First-principles data

Cd3BeS2Se2 (R3m), (10-10) in-plane biaxial strain of +0.5%
functional: HSE
calculated smallest direct gap: 1.774 eV

Ge3Si11 (R3m)
functional: HSEsol+SOC
calculated smallest direct gap: 1.846 eV

Bi2PbS4 (R-3m)
functional: rev-vdW-DF2
calculated smallest direct gap: 0.583 eV

Li2ClI (I-42d), +3% biaxial strain in the (001) plane, other dimensions held
functional: GW (G₀W₀@r²SCAN)
calculated smallest direct gap: 6.846 eV

InB3P2Sb2 (P3m1)
functional: HISS
remark: doubtful
calculated smallest direct gap: 0.426 eV

In2Al2As3P (R3m)
functional: HSE
calculated smallest direct gap: 1.482 eV

MgSc2Se4 (I-42m), on the lattice of MgAl2Se4
functional: GAM
calculated smallest direct gap: 2.091 eV
experiment: unstrained MgSc2Se4 (Fd-3m): band gap 2.3 eV (powder, optical absorption)

AuK2Cs3Sb2 (R-3m), (0001) in-plane biaxial strain of -1.2%
functional: RS-DDH
calculated smallest direct gap: 2.288 eV

YCsTeSe (R3m)
functional: HSE
calculated smallest direct gap: 2.660 eV

SrAlGaPo4 (I222)
functional: HSE
calculated smallest direct gap: 1.262 eV

ordered Ga0.2Al0.8As0.8Sb0.2 (I-4m2)
functional: GGA-PBEsol
calculated smallest direct gap: 0.846 eV

CsRb5Au2Br4 (C2/m), -1.5% biaxial strain in the (001) plane, other dimensions held
functional: r²SCAN
calculated smallest direct gap: 3.524 eV

Fr2NaGaCl5F (I4mm)
functional: HSE
calculated smallest direct gap: 4.463 eV

AgKC2 (P4/mmm)
functional: HSE
calculated smallest direct gap: 3.659 eV

PtO2 (P63mc), -1% biaxial strain in the (0001) plane
functional: r²SCAN+D3(BJ)
calculated smallest direct gap: 2.242 eV

Ag2SiSe3 (Cmc21)
functional: PBEsol+D3(BJ)
calculated smallest direct gap: 0.713 eV

TlNa2PS4 (I-42m)
functional: evGW0@r²SCAN
calculated smallest direct gap: 4.525 eV

Sc2Si4O11 (P-1)
functional: sX-LDA
calculated smallest direct gap: 5.783 eV

CdK2GeS4 (I-4)
functional: LDA
calculated smallest direct gap: 2.154 eV

BaMg5P4 (P-3m1), +0.75% uniaxial strain along [1-100]
functional: DD-r²SCANH
calculated smallest direct gap: 2.496 eV

Sn2BaTe3 (P-3m1), in the unit cell of SrSn2Te3
functional: GLLB-SC
calculated smallest direct gap: 1.215 eV

PbCl4 (I-42m)
functional: LDA
calculated smallest direct gap: 2.013 eV

ordered In0.5Ga0.5P0.5Sb0.5 (Pmm2), +3% strain along the [100] axis, no transverse cell relaxation
functional: SCAN0
calculated smallest direct gap: 1.325 eV

SrO2 (Cmcm)
functional: HSE
calculated smallest direct gap: 4.816 eV